| Formula | Symmetry | Case | lab value | Theory | Remark | Result |
|---|---|---|---|---|---|---|
| (1 0 0)-oriented Ga3PdLa surface | I-4m2, no. 119 | 8.5 Å slab | - | LDA | - | γ_surf 1.29 J/m² |
| (1 0 0)-oriented Rb2SiBrI5 surface | I4mm, no. 107 | 7.9 Å slab | - | GGA-PBEsol | - | γ_surf 0.08 J/m² |
| Zn4Cd6S6Te3Se | P1, no. 1 | - | - | GGA-PBE | - | hole effective mass (harmonic mean over directions) 0.257 m0 |
| Pt6Si2Ge | P-6 | - | - | PET-OMat-S (machine-learned potential) | - | formation energy per atom -0.54 eV/atom |
| Sn3ZnO4 | P4mm, no. 99 | - | - | rev-vdW-DF2 | - | atomic volume 17.7 A^3/atom |
| (1 1 0)-oriented zinc-blende aluminum nitride surface | - | 7.8 Å slab | bulk AlN (zinc blende, F-43m): band gap 5.34 eV (indirect) | HSE | - | computed band gap 3.49 eV |
| delafossite PdCoO2 | R-3m | - | - | GGA-PBEsol | doubtful | near-Fermi-level density of states (DOS, window half-width ≈ 0.2 eV) 0.225 states/eV per atom |
| (10-10)-oriented BiIn2Te3 surface | P-3m1, no. 164 | 3.8 Å slab | - | GGA-PBE | doubtful: it includes the strain energy of another functional's geometry | γ_surf 0.36 J/m² |
| ordered SnS1.5Te0.5 | P3m1, no. 156 | Bi at the Te position, substituted fraction x = 1/4 | - | optB88-vdW | - | near-Fermi-level density of states (DOS, window half-width ≈ 0.4 eV) 0.275 states/eV per atom |
| hexagonal hafnium diboride | - | Ga at the B position, substituted fraction x = 1/16 | - | rSCAN | doubtful: it includes the strain energy of another functional's geometry | substitution energy E_sub 3.26 eV |
| AgAlCl4 | C2/m | - | - | PBE+D3(BJ) | - | unit-cell parameter a 11.68 Å; b 3.506 Å; length of lattice vector c 6.807 Å; crystallographic density Dx 3.396 g cm⁻³; average nearest-neighbor distance ⟨dNN⟩ 2.392 Å; angle β between the conventional lattice vectors a and c 103.9 degrees |
| Ga2Au4Li8AsP | Pm, no. 6 | - | - | PET-OMat-S (machine-learned potential) | - | G_Hill 21.73 GPa; Hill Young's modulus EH 58.34 GPa; maximum zone-centre vibrational frequency of the computational cell 404.5 1/cm; ΔE_mix vs. R3m Li4Au2GaAs and R3m Li4Au2GaP 0.449 meV per atom |
| ordered W0.5Mo0.5Se2 | Pmma, no. 51 | sheet, thickness of 4 layers | bulk W0.5Mo0.5Se2 (alloy, P63/mmc): smallest direct gap 1.6 eV (80 K, reflectance) | HSE06@PBE | - | computed minimum direct energy gap 1.621 eV |
| (1 0 0)-oriented rutile germanium dioxide surface | - | 8.9 Å slab | - | GGA-PBE | - | electron affinity 6.45 eV |
| ordered Ge0.5Si4.5C | Cm, no. 8 | Al at the Si position (site 4 of 9), substituted fraction x = 1/18 | - | GGA-PBEsol | doubtful: it relaxed to a cell whose proportions differ from the given one's by over 8% | substitution energy E_sub 0.39 eV |
| TiZrN2Cl2 | Pmm2, no. 25 | sheet, thickness of 3 layers | - | GGA-PBE | - | computed band gap 0.17 eV |
| indium nitride | - | C at the N position, -1.5% biaxial strain in the (0001) plane, 1/18 doping | - | GGA-PBEsol | - | computed energy of the lowest unoccupied state relative to the highest occupied state 0.000 eV |
| SnGe2SeTe2 | P3m1, no. 156 | Sb at the Se position, substituted fraction x = 1/4 | - | GGA-PBEsol | - | substitution energy E_sub 1.01 eV |
| ZnK3H5 | I4/mcm, no. 140 | neutral Zn-site vacancy, supercell size: 36 atoms | - | AM05 | - | computed widest DOS gap near the Fermi level EF 2.268 eV; computed energy of the lowest unoccupied state relative to the highest occupied state 0.814 eV |
| ordered ZrBr1.5Cl2.5 | P1, no. 1 | - | - | rVV10 | - | computed band gap 3.00 eV |
| SnCuO2 | P4mm, no. 99 | - | - | RPBE+D3 | - | near-Fermi-level density of states (DOS, window half-width ≈ 0.2 eV) 0.389 states/eV per atom; average band velocity magnitude at EF 3.511 10⁵ m/s |
| BAs | P63/mmc | sheet, 3 layers | - | vdW-DF-cx | - | energy of cleavage 0.40 J/m² |
| AlInCTe | R3m, no. 160 | - | - | PBE+D4 | - | near-Fermi-level density of states (DOS, window half-width ≈ 0.2 eV) 0.270 states/eV per atom; average band velocity magnitude at EF 7.360 10⁵ m/s |
| ordered Hf0.25Ti0.75O2 | C222, no. 21 | neutral Ti-site vacancy (site 1 of 2), supercell size: 36 atoms | - | GGA-PBEsol | - | net spin magnetic moment per cell 4 μB; highest spin moment of any atom 0.731 μB |
| (1 0 0)-oriented MoWNbSi6 surface | Fmm2, no. 42 | 9.1 Å slab | - | GGA-PBEsol | - | γ_surf 2.39 J/m² |
| silver indium telluride | R3m, no. 160 | neutral In-site vacancy, vs. pure elements, 28 atoms/cell | - | PET-OMAD-S (machine-learned potential) | - | E_form 1.52 eV |
| AlGa2Sb3 | P3m1, no. 156 | neutral Al-site vacancy, vs. pure elements, 24 atoms/cell | - | r²SCAN | doubtful: it includes the strain energy of another functional's geometry | E_form 2.69 eV |
| ReNbSi4 | C2/m, no. 12 | - | - | GGA-PBE | - | unit-cell parameter a 8.568 Å; b 3.231 Å; length of lattice vector c 6.509 Å |
| In4Te2SeS | - | sheet | - | r²SCAN | - | E_mix (reference: In4Se3S and In4Te3S sheets of the same type) -0.283 meV per atom |
| C40 tantalum digermanide | - | - | a = 4.943 Å (CrSi2 type), density 11.28 g/cm³ (CrSi2 type, pycnometric) | GGA-PBE | - | unit-cell parameter a 5.002 Å; length of lattice vector c 6.811 Å; crystallographic density Dx 11.01 g cm⁻³; average nearest-neighbor distance ⟨dNN⟩ 2.685 Å; minimum nearest-neighbour distance 2.680 Å |
| (0 0 1)-oriented epsilon-cobalt monosilicide surface | - | 6.6 Å slab | - | PW91 | - | computed band gap 0.00 eV |
| (0 0 1)-oriented rock-salt hafnium nitride surface | - | 4.5 Å slab | - | GGA-PBEsol | - | γ_surf 1.77 J/m² |